Simulation summary

Compound, Symmetry, Case, measured, Theory, Remark, Result
rhombohedral MgZnSe2 (magnesium zinc selenide), R3m, -, -, r²SCAN, -, calculated E_g^dir 2.413 eV
anatase TiO2, I41/amd, at 12 GPa, "TiO2 (anatase, I41/amd) at ambient pressure: highest zone-centre phonon 639 cm⁻¹ (powder, Raman)", GGA-PBEsol, without LO-TO splitting, highest Γ-point phonon frequency 662 cm-1
tetragonal Pb2Ir2O5 (lead iridium oxide), P4/mmm, -, -, GGA-PBEsol, doubtful, density of states within about 0.2 eV of the Fermi energy 0.603 states/eV per atom
tetragonal PtBi2 intermetallic, I4/mmm, +2% biaxial strain in the (001) plane, unstrained PtBi2 (Pa-3): volume 25.08 Å³/atom (diffraction), optB88-vdW, -, volume 27.2 Å^3/atom
HgCuSTe, R3m, -, -, LDA, -, calculated band gap 0.00 eV
Pt3S2Se4, P-3m1, +1.5% uniaxial strain along [11-20], -, r²SCAN+rVV10, doubtful, density of states within about 0.2 eV of the Fermi energy 0.141 states/eV per atom
tetragonal CdHgSe2 (cadmium mercury selenide), P-4m2, -, -, CHGNet 0.3.0 (machine-learned potential), -, volume 30.3 Å^3/atom
monoclinic CuScCl4 (copper scandium chloride), P2/m, on the lattice of CuInCl4, -, HSEsol, -, calculated E_g^dir 2.157 eV